Simulation summary

Crystal & Space group & System & experimental value & Method & Remark & Maximum zone-center phonon frequency (no LO-TO splitting) [cm-1] \\
\hline
CdSnPbSe3 & I4mm & - & - & PET-OMAD-S (machine-learned potential) & without LO-TO splitting & 158 \\
orthorhombic NbKO3 & - & -2% uniaxial strain along [100] & unstrained NbKO3 (orthorhombic perovskite, Amm2): highest zone-centre phonon = 602 cm⁻¹ (ceramic, 300 K, Raman scattering) & GGA-PBE & without LO-TO splitting & 635 \\
MnTe & P6_3/mmc & - & MnTe (F-43m): highest zone-centre phonon = 190 cm⁻¹ (film, 17 K, Raman scattering) & vdW-DF-C09 & not the ground state; without LO-TO splitting & 187 \\
TiGeO4 & Cmmm & -2% biaxial strain in the (100) plane & - & GGA-PBE & without LO-TO splitting & 819 \\
HfGeSiN4 & I2_12_12_1 & - & - & PET-OMAD-S (machine-learned potential) & without LO-TO splitting & 857 \\
HfZrSiTa & Pm & - & - & PET-MAD-S 1.6 (machine-learned potential) & without LO-TO splitting & 421 \\
Ni2PtMn & C2/m & - & - & MACE-MPA-0 (machine-learned potential) & without LO-TO splitting & 241 \\
ordered GaTe0.5Se0.5 & P6_3mc & - & - & r²SCAN+rVV10 & without LO-TO splitting & 295 \\
Pb2GeSn & P3m1 & - & - & GGA-PBE & without LO-TO splitting & 212 \\
ordered PtNiSi0.5Ge1.5 & Pm & - & - & PET-OMat-S (machine-learned potential) & without LO-TO splitting & 406 \\
PtSrAs & P6_3/mmc & -1.2% uniaxial strain along [1-100] & - & GGA-PBE & without LO-TO splitting & 212 \\
AgNO3 & R3m & on the lattice of KNO3 & - & GGA-PBE & without LO-TO splitting & 1281 \\
BiSBr & - & 2D slab, -0.75% biaxial strain in its plane & - & GGA-PBEsol & without LO-TO splitting & 242 \\
Sn4Ni3Au & P2/m & - & - & PW91 & without LO-TO splitting & 258 \\
ordered LuGa0.5Al0.5O3 & R3 & - & - & GGA-PBE & without LO-TO splitting & 648 \\
Ni6ScAsP3 & P-6m2 & - & - & MACE-MPA-0 (machine-learned potential) & without LO-TO splitting & 354 \\